First-principles data

PBE0 run on hexagonal CuAgNa2Te2 (P-6m2, #187) finished: calculated direct band gap = 1.838 eV
HISS run on rhombohedral Ca2BaI6 (R-3m, #166), at the lattice parameters of BaPb2I6 finished: calculated direct band gap = 4.977 eV
evGW@r2SCAN run on ferroelectric NbLiO3 finished: calculated direct band gap = 6.025 eV; vs observed: smallest direct gap = 4.12 eV (optical absorption)
M05-2X run on cubic Na3AsS4 (I-43m, #217) finished: calculated direct band gap = 5.537 eV
HSE run on CdSnGeO4 (Pmc21) finished: calculated direct band gap = 1.588 eV, hole effective mass (harmonic mean over directions) = 0.758 m0
DD-PBE0 run on orthorhombic CaCs2Se2 (Ibam, #72) finished: calculated direct band gap = 4.382 eV
MGGAC run on In3AlAs4 (P3m1), +1.5% biaxial strain in the (0001) plane finished: calculated direct band gap = 1.431 eV
HSE12 run on monoclinic AgCsH4N2 (Pm, #6) finished: calculated direct band gap = 3.319 eV
HSE run on orthorhombic Ti2Mg2SrO7 (Imm2, #44), -3% [100] uniaxial strain finished: calculated direct band gap = 4.740 eV
r2SCAN+D3(BJ) run on 1T-HfSe2 (P-3m1, #164), -1.6% [11-20] uniaxial strain finished: calculated direct band gap = 1.620 eV; vs observed: unstrained HfSe2 (1T, P-3m1): smallest direct gap = 2.02 eV (reflectivity)
PBE0 run on tetragonal Al4GaN2P3 (I-4m2, #119) finished: calculated direct band gap = 1.259 eV
HISS run on rhombohedral ordered In0.8Ga0.2P0.2As0.8 (R3m, #160), (0001) in-plane biaxial strain of +4.5%, no out-of-plane cell relaxation finished: calculated direct band gap = 0.452 eV, ΔE vs. the undeformed cell = 50.41 meV per atom, average of the two in-plane principal stresses (tension taken as positive) = 6.159 GPa
DFT-LDA run on rhombohedral InScS2 (R3m, #160), ε_biax = -1.2% in the (0001) plane (remark: doubtful: the gap is so narrow that the bands may be crossed or inverted) finished: calculated direct band gap = 1.437 eV
HSE run on orthorhombic ordered CdS0.6Se0.2Te0.2 (Imm2, #44) finished: calculated direct band gap = 1.368 eV, GH = 17.11 GPa, aggregate Young's modulus Y (VRH) = 46.32 GPa, polycrystalline Poisson's ratio ν (Hill average) = 0.354, polycrystalline P-wave velocity = 3.836 km s⁻¹, isotropic aggregate VS = 1.826 km s⁻¹
evGW@r2SCAN run on tetradymite-type Bi2Te2Se, -1.5% [1-100] uniaxial strain finished: calculated direct band gap = 0.736 eV; vs observed: unstrained Bi2Te2Se (kawazulite, rhombohedral tetradymite-type, R-3m): band gap = 0.3 eV (single crystal, 295 K, infrared reflectance with Kramers-Kronig analysis)
r²SCAN run on alpha-SnS, (001) in-plane biaxial strain of +3%, no out-of-plane cell relaxation finished: calculated direct band gap = 1.791 eV; vs observed: unstrained SnS (orthorhombic, Pnma): smallest direct gap = 1.3 eV (bulk)